In the lab, CuSbS2 (Pnma) shows a band gap of 1.4 eV (powder, diffuse reflectance).
Q: What does LDA give for copper antimony disulphide in Pnma?
A: The theoretical energy band gap is 0.6 eV.

Task: estimate the RPBE result for Ag3 W4 in Fmm2.
Answer: theoretical energy band gap 0.0 eV

In the lab, unstrained WS2 (2H, P63/mmc) shows a band gap of 1.35 eV (bulk).
Q: What does PBE give for tungsten(IV) sulfide in P6$_{3}$/mmc (+1.2% biaxial strain in the (0001) plane)?
A: The theoretical energy band gap is 0.9 eV.

Experimentally, ZnV2O6 (C2) has an optical gap of 2.09 eV (from a Tauc plot for an indirect gap, at an unstated temperature, by diffuse reflectance, on a powder).
Q: What does r²SCAN give for zinc metavanadate in C2 (at 5 GPa)?
A: The theoretical energy band gap is 2.4 eV.

Task: estimate the r²SCAN+rVV10 result for Cu1 Ga1 Pt1 in F$\bar{4}$3m (on the lattice of PtCuAl).
Answer: theoretical energy band gap 0.0 eV

Task: estimate the PBE result for ordered NaTa$_{0.5}$Nb$_{0.5}$O$_{3}$ in P4/mmm.
Answer: theoretical energy band gap 1.8 eV

Q: What does HSE06 give for ordered RbAgSi$_{0.5}$Ge$_{0.5}$O$_{3}$ in C2?
A: The theoretical energy band gap is 2.8 eV.

Q: What does PBE+SOC give for ZrNb5 in P2/m (+0.75% uniaxial strain along [010])?
A: The theoretical energy band gap is 0.0 eV.

Q: What does PBE give for Y2GaAlO6 in P-6m2?
A: The theoretical energy band gap is 2.7 eV.

Task: estimate the PBEsol result for ordered Ga$_{0.75}$Al$_{0.25}$P in R3m.
Answer: theoretical energy band gap 1.4 eV

Q: What does PBE+D3(BJ) give for ordered GaTe$_{0.75}$S$_{0.25}$ in P3m1 (-3% biaxial strain in the (0001) plane, other dimensions held)?
A: The theoretical energy band gap is 0.4 eV.

Task: estimate the PBEsol result for Ag1 Al6 Au1 La2 in P4mm.
Answer: theoretical energy band gap 0.0 eV

Q: What does r²SCAN give for rorisite (CaFCl)?
A: The theoretical energy band gap is 6.3 eV.

When MgZn3O4 (alloy, P63mc) is measured, the band gap is 3.83 eV (film, optical absorption).
Q: What does PW91 give for MgZn3O4 in Amm2 (+2% uniaxial strain along [100])?
A: The theoretical energy band gap is 1.4 eV.

Q: What does PBE give for InAl2P3 in P3m1 (-3.6% biaxial strain in the (0001) plane, other dimensions held)?
A: The theoretical energy band gap is 0.9 eV.

Q: What does PBE give for ordered Zr$_{0.5}$Ti$_{0.5}$Ge$_{0.5}$Si$_{1.5}$ in C2 (-3% biaxial strain in the (001) plane)?
A: The theoretical energy band gap is 0.0 eV.

Q: What does PBEsol give for a sheet of GeS (+3% biaxial strain in its plane)?
A: The theoretical energy band gap is 1.8 eV.

As measured, unstrained PbO2 (β, P42/mnm) has an optical gap of 1.7 eV.
Q: What does HSE06 give for alpha-plumbic oxide in Pbcn (+1% biaxial strain in the (100) plane) (remark: doubtful: the step to a band edge, which was taken from another method's bands, may not hold here)?
A: The theoretical energy band gap is 0.0 eV.

When unstrained MgF2 (P42/mnm) is measured, the band gap is 12.4 eV (reflectance).
Task: estimate the GW (G0W0 from PBE) result for rutile-type magnesium difluoride (-0.8% biaxial strain in the (001) plane).
Answer: theoretical energy band gap 11.2 eV

Task: estimate the RPBE result for Cl5 Cs3 Zn1 in I4/mcm.
Answer: theoretical energy band gap 4.8 eV

Q: What does HSE06@PBE give for ordered Hf$_{0.5}$Zr$_{0.5}$SiO$_{4}$ in I$\bar{4}$m2 (-1.2% uniaxial strain along [100])?
A: The theoretical energy band gap is 6.9 eV.

Task: estimate the LDA result for Cd4HgSe5 in P63mc.
Answer: theoretical energy band gap 0.0 eV

As measured, PtS2 (P-3m1) has a band gap of 0.7 eV (powder, quoted from Hulliger).
Q: What does LDA (VWN) give for 1T-platinum disulphide?
A: The theoretical energy band gap is 0.5 eV.

Q: What does vdW-DF-cx give for ordered MoS$_{0.25}$SeTe$_{0.75}$ in P3m1 (+1% biaxial strain in the (0001) plane)?
A: The theoretical energy band gap is 0.0 eV.